First-principles data

rhombohedral YScN$_{2}$ in R3m, #160, neutral scandium-site vacancy (V$_{\mathrm{Sc}}$) (site 2 of 4), 48-atom cell by DFT (r2SCAN) (remark: doubtful: the moment doesn't fit the electron count, so bands are partly filled on this k-mesh) => calculated largest eigenvalue gap in the neighborhood of the Fermi level 0.556 eV, calculated E$_{gap}$ (HOMO-LUMO) 0.000 eV
orthorhombic WMoSe$_{3}$Te in Pmm2, #25, sulfur incorporated on the selenium sublattice (S$_{\mathrm{Se}}$) (site 2 of 3), 1 in 12 by r2SCAN-L => calculated largest eigenvalue gap in the neighborhood of the Fermi level 0.663 eV, calculated E$_{gap}$ (HOMO-LUMO) 0.663 eV
Sr4P2ClBr in P2/m, Ag substituting for Sr (next to 1 Br, 2 Cl and 3 P), 1 in 16 by HSE12s => calculated largest eigenvalue gap in the neighborhood of the Fermi level 1.669 eV, calculated E$_{gap}$ (HOMO-LUMO) 0.000 eV, total magnetization of the cell 1 μB, highest spin moment of any atom 0.196 μB
monoclinic Ba$_{2}$ZnO$_{3}$ in C2/c, #15, scandium incorporated on the barium sublattice (Sc$_{\mathrm{Ba}}$) (site 2 of 2), 1 in 8 by DFT (r2SCAN) => calculated largest eigenvalue gap in the neighborhood of the Fermi level 3.225 eV, calculated E$_{gap}$ (HOMO-LUMO) 0.000 eV
3R delafossite YCuO$_{2}$ by SCAN => calculated largest eigenvalue gap in the neighborhood of the Fermi level 2.958 eV, calculated E$_{gap}$ (HOMO-LUMO) 2.958 eV; vs observed: YCuO2 (phase not stated): optical gap = 3.5 eV
trigonal HfTi$_{3}$Si$_{2}$C$_{6}$ in P3m1, #156, zirconium incorporated on the hafnium sublattice (Zr$_{\mathrm{Hf}}$), 1 in 4 by DFT (PBEsol) => calculated largest eigenvalue gap in the neighborhood of the Fermi level 0.759 eV, calculated E$_{gap}$ (HOMO-LUMO) 0.759 eV
monoclinic ScAs$_{3}$S$_{6}$ in P2$_{1}$/m, #11, chlorine incorporated on the sulfur sublattice (Cl$_{\mathrm{S}}$) (site 2 of 6), 1 in 24 by rVV10 => calculated largest eigenvalue gap in the neighborhood of the Fermi level 0.632 eV, calculated E$_{gap}$ (HOMO-LUMO) 0.000 eV
monoclinic KNaZnO$_{2}$ in C2/c, #15 by DD-r2SCANH => calculated largest eigenvalue gap in the neighborhood of the Fermi level 5.049 eV, calculated E$_{gap}$ (HOMO-LUMO) 5.049 eV
perovskite zinc metagermanate in Pnma, #62 by HISS => calculated largest eigenvalue gap in the neighborhood of the Fermi level 5.113 eV, calculated E$_{gap}$ (HOMO-LUMO) 5.113 eV
trigonal Ba$_{2}$SnTe$_{3}$ in P-3m1, #164 by hybrid DFT (HSE06) => calculated largest eigenvalue gap in the neighborhood of the Fermi level 1.912 eV, calculated E$_{gap}$ (HOMO-LUMO) 1.912 eV
monoclinic Cs$_{2}$PtP$_{2}$ in C2/c, #15, arsenic incorporated on the phosphorus sublattice (As$_{\mathrm{P}}$), 1 in 12 by DFT (PBEsol) => calculated largest eigenvalue gap in the neighborhood of the Fermi level 0.616 eV, calculated E$_{gap}$ (HOMO-LUMO) 0.616 eV
monoclinic Pb$_{4}$Cd$_{2}$SnTe$_{7}$ in Cm, #8, neutral cadmium on the lead site (Cd$_{\mathrm{Pb}}$) (site 2 of 4), 42-atom cell by hybrid DFT (HSE06) => calculated largest eigenvalue gap in the neighborhood of the Fermi level 0.384 eV, calculated E$_{gap}$ (HOMO-LUMO) 0.384 eV
CuBiSF2 in Cmcm, neutral S vacancy, 30-atom cell by DFT (PBEsol) => calculated largest eigenvalue gap in the neighborhood of the Fermi level 1.514 eV, calculated E$_{gap}$ (HOMO-LUMO) 1.514 eV
monoclinic Mg$_{3}$Sn$_{5}$O$_{8}$ in Pm, #6 by GW (G₀W₀@r2SCAN) => calculated largest eigenvalue gap in the neighborhood of the Fermi level 1.442 eV, calculated E$_{gap}$ (HOMO-LUMO) 1.442 eV
monoclinic Ga$_{5}$Al$_{2}$P$_{5}$As$_{2}$ in Cm, #8, neutral gallium-site vacancy (V$_{\mathrm{Ga}}$) (site 5 of 5), 28-atom cell by SCAN+rVV10 => calculated largest eigenvalue gap in the neighborhood of the Fermi level 1.429 eV, calculated E$_{gap}$ (HOMO-LUMO) 0.000 eV
rhombohedral Ba$_{2}$CdTeO$_{6}$ in R-3, #148 by AM05 => calculated largest eigenvalue gap in the neighborhood of the Fermi level 1.352 eV, calculated E$_{gap}$ (HOMO-LUMO) 1.352 eV; vs observed: Ba2CdTeO6 (I4/m): band gap = 3.3 eV (powder, diffuse reflectance)
monoclinic SnHfSi$_{2}$O$_{7}$ in C2, #5, germanium incorporated on the silicon sublattice (Ge$_{\mathrm{Si}}$), 16.7% Ge by GW (G₀W₀@PBEsol) => calculated largest eigenvalue gap in the neighborhood of the Fermi level 4.573 eV, calculated E$_{gap}$ (HOMO-LUMO) 4.573 eV
n = 2 Ruddlesden–Popper Sr$_{3}$Ti$_{2}$O$_{7}$, molybdenum incorporated on the strontium sublattice (Mo$_{\mathrm{Sr}}$) (12-fold site), 16.7% Mo by hybrid DFT (HSE06) => calculated largest eigenvalue gap in the neighborhood of the Fermi level 1.239 eV, calculated E$_{gap}$ (HOMO-LUMO) 1.239 eV, total magnetization of the cell 2 μB; vs observed: undoped Sr3Ti2O7 (I4/mmm): band gap = 3.22 eV (powder, photoelectrochemical photocurrent spectrum)
tetragonal Mg$_{5}$ZnO$_{6}$ in P4/mmm, #123, gallium incorporated on the zinc sublattice (Ga$_{\mathrm{Zn}}$), 1 in 4 by r2SCAN+rVV10 => calculated largest eigenvalue gap in the neighborhood of the Fermi level 3.054 eV, calculated E$_{gap}$ (HOMO-LUMO) 0.000 eV
rhombohedral Sr$_{4}$IrO$_{6}$ in R-3c, #167, tin incorporated on the iridium sublattice (Sn$_{\mathrm{Ir}}$), 1 in 4 by r2SCAN+rVV10 => calculated largest eigenvalue gap in the neighborhood of the Fermi level 2.428 eV, calculated E$_{gap}$ (HOMO-LUMO) 0.000 eV
rhombohedral KTlPb$_{2}$Br$_{6}$ in R3, #146 by HSE12s => calculated largest eigenvalue gap in the neighborhood of the Fermi level 3.131 eV, calculated E$_{gap}$ (HOMO-LUMO) 3.131 eV
In4Al4P3As5 in Cm, neutral As-on-P antisite (next to 3 Al and 1 In), 32-atom cell by DFT (r2SCAN) => calculated largest eigenvalue gap in the neighborhood of the Fermi level 1.377 eV, calculated E$_{gap}$ (HOMO-LUMO) 1.377 eV
orthorhombic B$_{3}$Si in Imma, #74 by HSE06@PBE => calculated largest eigenvalue gap in the neighborhood of the Fermi level 2.187 eV, calculated E$_{gap}$ (HOMO-LUMO) 2.187 eV; vs observed: band gap = 2.0 eV (diffuse reflectance)
monoclinic LaMnF$_{5}$ in C2/c, #15 by M05-2X (remark: not the ground state) => calculated largest eigenvalue gap in the neighborhood of the Fermi level 8.894 eV, calculated E$_{gap}$ (HOMO-LUMO) 8.894 eV, highest spin moment of any atom 4.644 μB
rhombohedral Lu$_{2}$Te$_{3}$ (lutetium(III) telluride) in R-3, #148, scandium incorporated on the lutetium sublattice (Sc$_{\mathrm{Lu}}$) (site 2 of 3), 1 in 12 by DD-r2SCANH => calculated largest eigenvalue gap in the neighborhood of the Fermi level 1.764 eV, calculated E$_{gap}$ (HOMO-LUMO) 1.764 eV
beta-vanadium(V) oxide, nickel incorporated on the vanadium sublattice (Ni$_{\mathrm{V}}$) (4-fold site), 1 in 8 by r2SCAN+rVV10 => calculated largest eigenvalue gap in the neighborhood of the Fermi level 1.162 eV, calculated E$_{gap}$ (HOMO-LUMO) 1.162 eV; vs observed: undoped V2O5 (orthorhombic layered (Pmmn)): optical gap = 2.3 eV (single crystal, 300 K, transmission EELS)
hexagonal magnesium boron nitride, tungsten incorporated on the magnesium sublattice (W$_{\mathrm{Mg}}$) (3-fold site), 1 in 24 by BEEF-vdW (remark: doubtful: the moment doesn't fit the electron count, so bands are partly filled on this k-mesh) => calculated largest eigenvalue gap in the neighborhood of the Fermi level 1.040 eV, calculated E$_{gap}$ (HOMO-LUMO) 0.000 eV
3C-silicon carbide by TPSSh => calculated largest eigenvalue gap in the neighborhood of the Fermi level 1.938 eV, calculated E$_{gap}$ (HOMO-LUMO) 1.938 eV; vs observed: band gap = 2.2 eV (3C, bulk)
wolframite-type gallium tantalate, carbon incorporated on the oxygen sublattice (C$_{\mathrm{O}}$) (next to 2 Ga and 1 Ta), 6.25% C by DFT (PBEsol) => calculated largest eigenvalue gap in the neighborhood of the Fermi level 2.021 eV, calculated E$_{gap}$ (HOMO-LUMO) 2.021 eV; vs observed: undoped GaTaO4 (P2/c): band gap = 4.61 eV (powder, diffuse reflectance)
zircon-type lutetium orthovanadate, gallium incorporated on the vanadium sublattice (Ga$_{\mathrm{V}}$), 1 in 6 by DFT (r2SCAN) => calculated largest eigenvalue gap in the neighborhood of the Fermi level 2.854 eV, calculated E$_{gap}$ (HOMO-LUMO) 0.000 eV; vs observed: undoped LuVO4 (I41/amd): band gap = 3.76 eV (optical absorption)
stannite CZGSe in I-42m, #121, indium incorporated on the copper sublattice (In$_{\mathrm{Cu}}$), 1 in 10 by hybrid DFT (HSE06) (remark: doubtful) => calculated largest eigenvalue gap in the neighborhood of the Fermi level 0.398 eV; vs observed: undoped Cu2ZnGeSe4 (tetragonal): band gap = 1.63 eV
tetragonal strontium hafnate by HSE12s => calculated largest eigenvalue gap in the neighborhood of the Fermi level 5.998 eV, calculated E$_{gap}$ (HOMO-LUMO) 5.998 eV; vs observed: SrHfO3 (cubic perovskite, Pm-3m): band gap = 6.1 eV